First-principles data

Crystal, Symmetry, Case, Method, Atomic volume [Å³ per atom], observed
Al2 B1 N6 Sc3, Amm2, -, PBEsol, 11.0, -
C1 N2 Ti1 W2, P-6m2, -, PET-OMat-S (machine-learned potential), 10.3, -
Hf1 Nb1 O8 Ta2, Imm2, -1% uniaxial deformation along [010], PBEsol, 11.8, -
MnP-type NiGe, -, -, PBE, 13.7, volume 13.40 Å³/atom (diffraction)
HfGeSiN4, Cm, -, PET-OMAD-S+D3(BJ) (machine-learned potential), 10.4, -
Ta4VN5, P-6m2, +0.8% biaxial strain in the (0001) plane, r2SCAN, 10.6, -
ordered W0.5Mo0.5O3, P4cc, "(100) biaxial strain, ε = -1.5%", PBE, 13.6, -
In1 Te1, P6_3/mmc, -, LDA, 34.5, In1 Te1 (Fm-3m): volume 29.22 Å³/atom (diffraction)